DFT results

Within PBEsol+U, Li<sub>2</sub>NiO<sub>2</sub> (P-3m1, no. 164) is found to have an atomic volume of 8.4 Å³ per atom. Experiment gives Li2NiO2 (Immm) a volume of 9.39 Å³/atom (diffraction).
Within SevenNet-0 (machine-learned potential), Sc<sub>4</sub>RuPd<sub>3</sub> (P4/mmm, no. 123) is found to have an atomic volume of 17.8 Å³ per atom.
Within PBEsol, ordered Cd<sub>0.2</sub>Zn<sub>0.8</sub>S<sub>0.4</sub>Se<sub>0.6</sub> (Imm2, no. 44) is found to have an atomic volume of 22.1 Å³ per atom.
LiBa2AlS4 (P21/m) was studied in r2SCAN+D4, where its atomic volume equals 24.7 Å³ per atom.
Within SevenNet-0 (machine-learned potential), Pd2AuCu2 (Cmcm) is found to have an atomic volume of 14.6 Å³ per atom.
FrNaLiP (Pmn2<sub>1</sub>, no. 31) was studied in PBEsol, where its atomic volume equals 28.4 Å³ per atom.
ordered Mg<sub>0.5</sub>Zn<sub>0.25</sub>Cd<sub>0.25</sub>Te (I-4, no. 82) was studied in r2SCAN, where its atomic volume equals 32.7 Å³ per atom.
Sc<sub>3</sub>Ga (Pm-3m, no. 221) was studied in PBEsol, where its atomic volume equals 20.2 Å³ per atom.
ZrRuAl (Cmcm) was studied in PBEsol, where its atomic volume equals 16.8 Å³ per atom.
Sc2HfGa (P4/mmm) was studied in PET-MAD-S 1.6 (machine-learned potential), where its atomic volume equals 21.0 Å³ per atom.
Within PBEsol, ScZrPSe (R3m, no. 160) is found to have an atomic volume of 19.0 Å³ per atom.
InGa3AsBiSb2 (Fmm2) was studied in PET-OMAD-S (machine-learned potential), where its atomic volume equals 29.1 Å³ per atom.
Within PET-OMat-S (machine-learned potential), ordered Cs<sub>0.5</sub>Rb<sub>0.5</sub>Se<sub>3</sub> (P1, no. 1) is found to have an atomic volume of 37.3 Å³ per atom.
Sc3BiSe6 (P21/m) was studied in PBEsol, where its atomic volume equals 23.3 Å³ per atom.
Within PBEsol, InZr5N4 (C2/m) is found to have an atomic volume of 14.5 Å³ per atom.
Within MACE-MPA-0+D3(BJ) (machine-learned potential), Hg<sub>4</sub>Sr<sub>3</sub>ZnO<sub>8</sub> (R-3m, no. 166) is found to have an atomic volume of 18.7 Å³ per atom.
Within HSE06, SrCaSnPbTe<sub>4</sub> (P2/m, no. 10) is found to have an atomic volume of 34.5 Å³ per atom.
MgV<sub>2</sub>O<sub>2</sub>F<sub>8</sub> (C2/m, no. 12) was studied in rVV10, where its atomic volume equals 14.3 Å³ per atom.
CoAgCu<sub>5</sub> (R3m, no. 160) was studied in r2SCAN, where its atomic volume equals 12.3 Å³ per atom.
InGaBi2 (I-42d) was studied in r2SCAN, where its atomic volume equals 35.2 Å³ per atom.
Within r2SCAN, V3Cr2Al2 (R-3m) (remark: doubtful) is found to have an atomic volume of 13.7 Å³ per atom.
Within r2SCAN, ordered Na<sub>0.75</sub>Li<sub>0.25</sub>N<sub>3</sub> (C2/m, no. 12) is found to have an atomic volume of 12.9 Å³ per atom.
TaFeSi (Pnma, no. 62) was studied in PET-OMat-S (machine-learned potential), where its atomic volume equals 13.4 Å³ per atom.
CdO (Fm-3m) was studied in LDA, where its atomic volume equals 12.4 Å³ per atom. Experiment gives it a volume of 12.94 Å³/atom (diffraction).
CaGa2Sn (Pnma) was studied in r2SCAN+D3(BJ), where its atomic volume equals 23.1 Å³ per atom.
BaFeCoP2 (I-4m2) was studied in PET-OMat-S (machine-learned potential), where its atomic volume equals 18.0 Å³ per atom.
Within PET-OMat-S (machine-learned potential), Cs2ZnSbH (P21/m) is found to have an atomic volume of 37.3 Å³ per atom.
RuRh<sub>3</sub> (I4/mmm, no. 139) was studied in PBEsol, where its atomic volume equals 13.4 Å³ per atom.
Within PET-OMAD-S (machine-learned potential), La<sub>2</sub>YP<sub>2</sub> (P4/mbm, no. 127) is found to have an atomic volume of 24.6 Å³ per atom.
Within PBEsol, ScTi3In3 (P63/m) is found to have an atomic volume of 19.4 Å³ per atom.
Sc3CuCd3Si2 (P-62m) was studied in SevenNet-l3i5 (machine-learned potential), where its atomic volume equals 19.1 Å³ per atom.
Within PET-OMat-S (machine-learned potential), Pb5MgTeSe3S2 (I4mm) is found to have an atomic volume of 28.9 Å³ per atom.